When Ti2P2O9 [P2_1/c, monoclinic] is calculated with DFT-HSE06, the atomic volume is 15.5 Å^3/atom. In the lab, Ti2P2O9 (P-1) shows a volume of 14.88 Å³/atom (diffraction).
We ran DFT-PBEsol on ZrRuCoMg [F-43m, cubic] and found that its bulk modulus K is 154 GPa.
When BAl2P2As [P3m1, trigonal] is calculated with SevenNet-0 (machine-learned potential), the bulk modulus K is 87 GPa.
We ran MACE-MPA-0 (machine-learned potential) on MnAu2Ga [Fm-3m, cubic] (remark: without LO-TO splitting) and found that its ω_max(Γ) is 152 cm-1.
When La3Au3Sb2AsH3 [R3, rhombohedral] is calculated with DFT-r2SCAN, the bulk modulus K is 79 GPa.
We ran DFT-r2SCAN on CdSn4Te5 [I4/mmm] and found that its atomic volume is 31.4 Å^3/atom.
We ran DFT-HSE06 on Cd3Zn5S6Te2 [P3m1, trigonal] (-1.6% biaxial strain in the (0001) plane) and found that its atomic volume is 23.7 Å^3/atom.
When Ba2HfO4 [I4/mmm] is calculated with DFT-r2SCAN, the enthalpy of formation is -3.51 eV atom⁻¹.
We ran HISS on CuNiO2 [Pmmm] (+1% uniaxial strain along [010], other dimensions held) and found that its density of states within about 0.4 eV of the Fermi energy is 0.206 states/eV per atom.
We ran r²SCAN+rVV10 on NiPdCu4Zn6 [I4/mmm, tetragonal] and found that its density of states within about 0.4 eV of the Fermi energy is 0.311 states/eV per atom.
We ran DFT-PBEsol on Li2BaSiSe4 [I-42m] and found that its bulk modulus K is 38 GPa.
We ran HSE12 on MnFe8Pt2Ni [Pmm2] and found that its calculated bandgap is 0.00 eV.
We ran DFT-PBEsol on Ba5AuZn4 [P4/mmm, tetragonal] and found that its calculated bandgap is 0.00 eV.
We ran DFT-HSE06 on CoAu4Ni2Cu [P4mm, tetragonal] (remark: doubtful: the cell isn't fully relaxed) and found that its calculated bandgap is 0.00 eV.
We ran DFT-PBEsol on Cd3SnS2Se2 [Pmm2, orthorhombic] and found that its enthalpy of formation is -0.49 eV atom⁻¹.
When InGaCl6 [C2, monoclinic] is calculated with PET-OMat-S+D3(BJ) (machine-learned potential), the atomic volume is 25.1 Å^3/atom.
We ran r²SCAN-L on SrSnSe3 [Pm-3m, cubic] and found that its calculated bandgap is 0.00 eV.
We ran r²SCAN+D3(BJ) on LuHI2 [P63/mmc] (-0.8% uniaxial strain along [11-20]) and found that its atomic volume is 25.4 Å^3/atom.
We ran DFT-PBEsol on TiNb2WCo2 [I4mm, tetragonal] (+3% biaxial strain in the (001) plane) and found that its atomic volume is 14.9 Å^3/atom.
We ran PET-OMat-S+D3(BJ) (machine-learned potential) on CH2As4 [P1, triclinic] (remark: doubtful: it relaxed to a cell whose proportions differ from the given one's by over 8%) and found that its bulk modulus K is 17 GPa.
We ran DFT-PBEsol on La5Zn2Sn [I4/mcm] and found that its bulk modulus K is 45 GPa.
We ran DFT-HSE06 on Sr2CuSb [Fm-3m, cubic] (on the lattice of Sr2AuSb) and found that its calculated min. direct gap is 0.586 eV.
We ran DFT (LDA) on Ga5Al3PSb7 [Pmm2, orthorhombic] and found that its CBM effective mass is 0.13 m0.
We ran vdW-DF3-opt1 on rhombohedral graphite (C) [R-3m, rhombohedral] and found that its atomic volume is 8.7 Å^3/atom. Experimentally, it has a volume of 8.74 Å³/atom (diffraction).